K3GaF6 (potassium gallium fluoride) [Fm-3m]; DFT-PBE; mean atomic volume 17 Å3/atom [experimental value: volume 16.26 Å³/atom (diffraction)]
ZrV2B6 (zirconium vanadium boride) [P6/mmm]; DFT-PBE; mean atomic volume 9 Å3/atom
Ag3Rh4O8 [R-3m]; DFT-r2SCAN; mean atomic volume 14 Å3/atom
BaCu2ThSe4 (barium copper thorium selenide) [P-3m1]; r2SCAN+rVV10; mean atomic volume 26 Å3/atom
FeVOF5 [P2_1]; DFT-PBE; mean atomic volume 14 Å3/atom
Te2S7 [C2]; r2SCAN+rVV10; mean atomic volume 27 Å3/atom
RbAuS (rubidium gold sulfide) [Cmcm]; DFT-PBE; mean atomic volume 33 Å3/atom [experimental value: volume 29.63 Å³/atom (diffraction)]
Li2OsF6 (lithium osmium fluoride) [P4_2/mnm]; DFT-r2SCAN; mean atomic volume 11 Å3/atom
NaAgPb2F6 (sodium silver lead fluoride) [R3]; r2SCAN+rVV10; mean atomic volume 15 Å3/atom
KNa3FeO5 [P-1]; r2SCAN+U; mean atomic volume 13 Å3/atom
intermetallic ScFe2Ga [Fm-3m]; DFT-PBE; mean atomic volume 14 Å3/atom
LaOBr [P4/nmm]; vdW-DF3-opt2; mean atomic volume 21 Å3/atom [experimental value: volume 21.31 Å³/atom (diffraction)]
intermetallic TaNb3Re3Os2 [I4mm]; DFT-r2SCAN; mean atomic volume 16 Å3/atom
CsCuZrS3 [Cmcm]; DFT-r2SCAN; mean atomic volume 24 Å3/atom
Ba2Ir3B2 [P63/mmc], no spin; DFT-r2SCAN; mean atomic volume 18 Å3/atom
ThMn2Ge2 (thorium manganese germanide) [I4/mmm]; DFT-r2SCAN; mean atomic volume 19 Å3/atom
Eu2NBr [P6_3/mmc]; DFT-r2SCAN; mean atomic volume 22 Å3/atom
K2LaBiSe4 (potassium lanthanum bismuth selenide) [C2]; r2SCAN+rVV10; mean atomic volume 31 Å3/atom
NaLi2Zn3P3 (sodium lithium zinc phosphide) [R3m], NM calculation; r2SCAN+rVV10; mean atomic volume 16 Å3/atom
CdMn3Te4 (cadmium manganese telluride) [P-4m2]; DFT-r2SCAN; mean atomic volume 32 Å3/atom
PbBiO4 (lead bismuth oxide) [P4/mmm]; DFT-r2SCAN; mean atomic volume 13 Å3/atom
CaAlSiH [P3m1]; r2SCAN+rVV10; mean atomic volume 17 Å3/atom
Li3Ni2RuO6 (lithium nickel ruthenium oxide) [C2/m]; r2SCAN+U; mean atomic volume 9 Å3/atom
Cs2MnPdF6 [Fm-3m]; DFT-r2SCAN; mean atomic volume 16 Å3/atom